r2SCAN meta-GGA run on ordered BaZr0.5Ti0.5O3 [Fm-3m] finished: volume = 13.8 Å³/atom
rev-vdW-DF2 run on NbSi3C4 [R3m], neutral Si monovacancy (site 1 of 3), relative to the pure elements, supercell of 32 atoms (remark: doubtful: it includes the strain energy of another functional's geometry) finished: formation energy = 5.61 eV
DFT-LDA run on Zr4PtPd3Si4 [Pm] finished: calculated gap between filled and empty levels = 0.000 eV
MACE-MPA-0 (machine-learned potential) run on ordered In0.5Al0.5Sb0.25P0.25As0.5 [Pm] finished: shear modulus (Hill average) = 26.18 GPa, Young's modulus (Hill average) = 68.69 GPa, highest zone-centre vibration of the computed cell = 390.6 cm⁻¹, energy of mixing from InAlPAs and InAlSbAs in the Pmn21 structure = 12.52 meV/atom, Poisson's ratio (Hill average) = 0.312, Vickers hardness (empirical estimate) = 3.953 GPa
DFT (PBEsol) run on Pb3Sn [P63/mmc], (0001)-oriented surface, 8.5 Å thick film finished: density of states within about 0.2 eV of the Fermi level = 0.910 states/eV per atom
PBE+D3(BJ) run on InTe (indium monotelluride) [R3m], neutral Te monovacancy (site 2 of 2), (0001) biaxial strain ε = +1.2%, 28-atom cell, In-rich limit (remark: doubtful) finished: formation energy = 1.58 eV
DFT (PBE) run on LaYO3 (lanthanum yttrium oxide) [P3m1] finished: lattice constant a = 3.812 Å, lattice constant c = 6.047 Å, density = 6.018 g/cm³, mean distance to the nearest neighbour = 2.333 Å, shortest distance between two atoms = 2.232 Å
r2SCAN meta-GGA run on D019 Fe3Ga [P63/mmc], (0001)-oriented surface, 6.2 Å thick film finished: density of states within about 0.2 eV of the Fermi level = 0.849 states/eV per atom, spin polarisation near the Fermi level = -62.66 %, largest spin moment on one atom = 2.752 μB
DFT-LDA run on CdCl2-type NiI2 [R-3m], sheet, 4 layers (remark: not the ground state) finished: largest spin moment on one atom = 1.169 μB
DFT (PBE) run on ZnSiSb2 [R3m], (11-20)-oriented surface, 6.4 Å thick film finished: work function = 4.86 eV
DFT (PBE) run on HfGeTe4 [Cmc21] finished: volume = 31.5 Å³/atom [observed: volume 29.03 Å³/atom (290 K, diffraction)]
HSE06 hybrid DFT run on In2GaP2Sb [P3m1], (11-20)-oriented surface, 8.5 Å thick film finished: electron affinity = 3.70 eV
DFT-LDA run on ordered Mg0.125Zn0.875O [Amm2], neutral Zn monovacancy (site 2 of 4), relative to the pure elements, supercell of 32 atoms (remark: doubtful: it includes the strain energy of another functional's geometry) finished: formation energy = 5.79 eV
DFT (PBEsol) run on TaWMo [Fmm2], (100)-oriented surface, 4.8 Å thick film finished: work function = 4.09 eV
HSE06 hybrid DFT run on Ca2H2ClBr [P4mm] finished: calculated widest gap near the Fermi level = 5.260 eV, calculated gap between filled and empty levels = 5.260 eV
DFT (PBE) run on SbNbSe4, Pb substituting for Sb in a sheet, under +3% of biaxial strain in its plane, 25% Pb finished: height between the outermost atoms = 3.335 Å, mean distance from the doped site to its 6 nearest neighbours = 3.022 Å, change in area per atom = 0.000 %
DFT (PBE) run on WCo [P-6m2], (11-20)-oriented surface, 6.7 Å thick film finished: magnetic moment = 0.41 μB/atom
DFT-LDA run on InLiO [P4/mmm], Mg at the Li position, 12.5% Mg-doped, at a (001) biaxial strain of -1.5% (ordered structure's axes) finished: density of states within about 0.4 eV of the Fermi level = 0.131 states/eV per atom
DFT (PBE) run on CaF2-type cobalt disilicide, (110)-oriented surface, 9.4 Å thick film (remark: doubtful: it includes the strain energy of another functional's geometry) finished: surface energy = 1.78 J/m2
DFT (PBEsol) run on Cu2WS4, As substituting for S in a sheet, 25% As (remark: doubtful) finished: work function = 5.55 eV
vdW-DF-C09 run on manganosite (manganese(II) oxide), (001)-oriented surface, 17.4 Å thick film (remark: not the ground state) finished: density of states within about 0.2 eV of the Fermi level = 0.489 states/eV per atom, spin polarisation near the Fermi level = 21.54 %, largest spin moment on one atom = 4.413 μB
SevenNet-0 (machine-learned potential) run on PrScAgZn [P4mm] finished: bulk modulus = 58 GPa
PET-OMAD-S+D3(BJ) (machine-learned potential) run on AlTaO4 (aluminum tantalate) [C2/m], (110)-oriented surface, 7.2 Å thick film finished: surface energy = 1.21 J/m2
DFT (PBE) run on Ag3In [P-6m2], (11-20) surface, 7.7 Å film finished: surface energy = 0.54 J/m2
DFT (PBEsol) run on MnAu4 [I4/m] finished: magnetic moment = 0.82 μB/atom [observed: saturation moment per atom 0.83 μB (Ni4Mo type, 0 K, ordered state)]
r2SCAN meta-GGA run on Ba2CaWO6 (barium calcium tungstate) [I4/m], neutral Ba monovacancy, supercell of 40 atoms (remark: doubtful) finished: net spin moment of the cell = 2 μB, largest spin moment on one atom = 0.153 μB
MACE-MPA-0 (machine-learned potential) run on Ir3RuSe8 [R-3] finished: bulk modulus = 158 GPa
DFT (PBEsol) run on TiSi (titanium monosilicide), (010) film, thickness ~12 Å, Zr replacing the outermost Ti atoms finished: density of states within about 0.2 eV of the Fermi level = 0.676 states/eV per atom
DFT (PBEsol) run on B3P2N [Cmc21] finished: calculated band gap = 1.61 eV
DFT (PBE) run on NiGe, (001) film, about 9 Å thick, with Al for the outermost Ge finished: work function = 4.01 eV
rigid-ion Morse (force field) run on Ruddlesden-Popper Ba2ZrO4, (001)-oriented surface, 13.4 Å thick film finished: surface energy = 0.62 J/m2
RPBE run on HfTaSe4, Cl at the Se position (next to 1 Hf and 2 Ta) in a sheet, in-plane strain εxx = εyy = -3%, 6.25% Cl finished: work function = 4.56 eV